First-principles data

Within DFT-PBE, F6 Ge1 K1 Na1 (space group #216) is found to have a calculated direct band gap of 5.678 eV.
Tl3AsSe3 (space group R3m) was studied in B3PW91, where its calculated direct band gap equals 1.192 eV. Experimentally, Tl3AsSe3 (R3m) has a band gap of 1.3 eV.
Within PBE+U, Cd2SiO4 (space group I4/mmm) is found to have a calculated direct band gap of 1.707 eV.
Within DFT (LDA), ordered W₀.₅Mo₀.₅Se₂ (space group #187) (under uniaxial strain of -2.25% in the [0001] direction) is found to have a calculated direct band gap of 1.357 eV. When unstrained W0.5Mo0.5Se2 (alloy, P63/mmc) is measured, the smallest direct gap is 1.6 eV (80 K, reflectance).
Al3As2Sb (space group Cm) was studied in DFT-HSE06, where its calculated direct band gap equals 1.819 eV.
SnMgO2 (space group P4mm) (at 8 GPa) was studied in PBE0@PBE, where its calculated direct band gap equals 3.305 eV.
Within revPBE, Pb2TiHfO6 (space group P4/mmm) is found to have a calculated direct band gap of 1.733 eV.
Within DFT-r2SCAN, ordered BaZr₀.₅Ti₀.₅O₃ (space group #123) (under biaxial strain of -2.4% in the (100) plane, other dimensions fixed) is found to have a calculated direct band gap of 2.860 eV.